Calculations on PbNb$_5$ [Cmmm, #65] with r2SCAN+SOC yield an average volume per atom of 18.8 A^3/atom.
Calculations on Cd$_3$PbSeTe$_3$ [Pmm2, #25] with r²SCAN yield a lowest optical-branch frequency at the BZ center (negative for an imaginary mode) of 21.88 cm-1, an average high-frequency dielectric constant of 7.396 and a zero-frequency electronic refractive index (directional average) of 2.720.
With r²SCAN, we obtain for Zr$_6$Sr$_5$BaO$_{18}$ [P$\bar{6}$m2, #187] a hole effective mass m$_h$* harmonically averaged over directions of 1.820 mₑ and an ω$_{max}$(Γ) of the simulation cell of 872.3 cm-1.
Calculations on Pd$_2$Ti$_2$GeSi [R3m, #160] (biaxially strained by +2.4% in the (0001) plane, cell otherwise fixed) with PBEsol yield a lowest optical-branch frequency at the BZ center (negative for an imaginary mode) of 60.50 cm-1.
Calculations on CuCo$_2$W [I4/mmm, #139] with r²SCAN yield a calculated density of 13.01 g/cc, an avg. NN distance r$_{NN}$ of 2.512 angstrom, a lattice constant a of 3.709 angstrom, a lattice parameter c of 6.778 angstrom and a ⟨d⟩ from the Co site to its 12 NNs of 2.549 angstrom.
With HSE06, we obtain for CuPt-ordered InAlP2 [R3m] (at 3 GPa) a calculated bandgap of 1.98 eV. Measurements on In0.5Al0.5P (zincblende random alloy, F-43m) find a smallest direct gap of 2.6 eV (film, low-temperature optical absorption).
With r2SCANh, we obtain for ZnRbAs [P6$_3$/mmc, #194] (keeping the KZnAs lattice) a calculated bandgap of 1.53 eV.
Calculations on CaCs$_2$I$_4$ [I4/mmm, #139] with PBEsol+SOC yield a calculated minimum direct band gap of 3.478 eV.